First-principles data

| crystal | symmetry | theory | computed energy gap [eV] | experimental value |
|---|---|---|---|---|
| Na4Mg2Sn6B9N9Se10S6 | P-6m2 | DFT-HSE06 | 1.39 | - |
| Sr4Ca6(O2)(PO4)6 | P-3, no. 147 | DFT-r2SCAN | 3.44 | - |
| Ba2CuH5 | Ama2, no. 40 | DFT-HSE06 | 2.60 | - |
| Y4Ta12O35S | Cm, no. 8 | G0W0 with spin-orbit coupling | 3.39 | - |
| Ti7Sn3O20 | Cmmm, no. 65 | DFT-HSE06 | 3.35 | - |
| BeSiAs2 | P-4m2, no. 115 | DFT-HSE06 | 1.30 | - |
| BiCu16Hg8Si7Te31I | Cm, no. 8 | HSEsol | 0.82 | - |
| ordered Cd0.25Zn0.75O | Cm, no. 8 | DD-r²SCANH with spin-orbit coupling | 2.45 | Cd0.25Zn0.75O (alloy, P63mc): band gap = 2.46 eV (film, near-band-edge luminescence) |